According to MACE-MPA-0 (machine-learned potential), Al1 Ga2 N3 [Cm, no. 8] (+4.5% isotropic strain within the (100) plane) has a mean atomic volume of 12.0 A^3/atom.
At the DFT (PBE) level, ordered PbZr0.5Ti0.5O3 [Pmm2, no. 25] shows a mean atomic volume of 14.5 A^3/atom.
According to LAK, strontium orthostannate (Sr2SnO4) [I4/mmm, no. 139] (at the lattice parameters of Sr2MoO4) has a computed band-gap energy of 4.75 eV. When unstrained Sr2SnO4 (Cmce) is measured, the optical gap is 4.6 eV (roughly, at an unstated temperature, by optical absorption).
At the DFT-LDA level, Cd1 Cl8 Li6 [Fm-3m, no. 225] shows an enthalpy of formation of -1.87 eV per atom.
At the PET-OMat-S (machine-learned potential) level, MgLi2SiS4 [Pmn21] shows a mean atomic volume of 20.5 A^3/atom.
At the DFT (PBE) level, Ag1 Al1 [Cmmm, no. 65] (at the lattice parameters of IrAg) shows a D(E) averaged from about 0.2 eV below to about 0.2 eV above E_F of 0.306 states/eV per atom and a Fermi-surface average of v_F of 11.11 10⁵ m/s.
At the PET-OMat-S (machine-learned potential) level, N2 Sc1 Y1 [P4/mmm, no. 123] ([100] axis strained uniaxially by -3%) shows a mean atomic volume of 13.0 A^3/atom.
At the DFT (PBEsol) level, titanium orthosilicate (TiSiO4) [P63, no. 173] (remark: doubtful) shows a cell parameter along the c axis of 9.121 Å and a ⟨d⟩ from the Ti site to its 4 NNs of 1.797 Å.
According to DFT (PBEsol), C1 O6 Si2 [C2, no. 5] has an enthalpy of formation of -2.23 eV per atom.
At the DFT-LDA level, As3 Ga5 In1 P3 [P3m1, no. 156] (remark: doubtful: the gap is so narrow that the bands may be inverted) shows a hole conductivity effective mass (directional harmonic mean) of 0.055 m_e.
According to SevenNet-0 (machine-learned potential), Co2Br3I [P-6m2] has a lowest optical phonon frequency at Γ (imaginary shown as negative) of -33.09 cm^-1.
According to DFT-LDA, Al1 Cu1 Se4 Si1 [Ama2, no. 40] (remark: doubtful: it includes the strain energy of another functional's geometry) has an energy difference ΔE with respect to the I-4 ordered configuration of 143.5 meV/atom.
At the DFT (PBE) level, a 2D sheet of gallium(II) selenide (GaSe) (in-plane uniaxial ε = -1.5%, ⊥ shortest lattice translation) (remark: without LO-TO splitting) shows a highest-frequency Γ mode without LO–TO splitting of 296 cm^-1.
According to DFT (PBEsol), Cs2CuBiBr6 [P4/mmm] has a mean atomic volume of 33.6 A^3/atom.
At the DFT (PBEsol) level, C4 Ta3 W1 [C2/m, no. 12] (C2/m atomic arrangement with 46% mixed pairs) (remark: doubtful: it includes the strain energy of another functional's geometry) shows a relative energy taking the C2/m atomic ordering with 42% unlike-species pairs as zero of -0.683 meV/atom.
At the PBE+D3(BJ) level, Nb3 Se4 Te4 V1 [P3m1, no. 156] (+1% isotropic strain within the (10-10) plane) shows a cell parameter along the c axis of 25.52 Å, a theoretical density of 7.082 g/cm^3, an avg. NN distance r_NN of 2.658 Å, a shortest bond length from Nb to its first coordination sphere of 2.597 Å, a distance from Nb to its farthest first-shell neighbor of 2.778 Å and an ε_⊥ (normal to the (10-10) plane) of -0.590 %.
According to PET-OMAD-S (machine-learned potential), a 2D sheet of Mo1 Se1 Te1 has a lowest optical phonon frequency at Γ (imaginary shown as negative) of 135.4 cm^-1.
At the revTPSS level, TaCrN2 [P4/mmm] shows a mean atomic volume of 9.9 A^3/atom.
According to vdW-DF, Fe4S3Te [P4mm] has a magnetic moment per atom of 0.01 μB/atom.
According to DFT (PBE), SiGe3O8 [C2] (-1% uniaxial strain along [010]) has an effective mass of electrons of 0.50 m_e.
At the PET-MAD-S 1.6+D3(BJ) (machine-learned potential) level, mercury(II) bromide (HgBr2) [P42/nmc, no. 137] (-2% isotropic strain within the (001) plane) shows a mean atomic volume of 32.4 A^3/atom. In the lab, unstrained HgBr2 (Cmc21) shows a volume of 32.73 Å³/atom (diffraction).
According to HSE06@PBE, F2 O1 Sr2 [Cmmm, no. 65] has a computed band-gap energy of 4.48 eV.
According to B3LYP, Sn2GeTe3 [P-3m1] has a computed smallest direct gap of 0.782 eV.
According to DFT (PBE), a 2D sheet of As3 Ga1 In2 Se6 Te3 (remark: doubtful) has an ionization energy of 4.64 eV.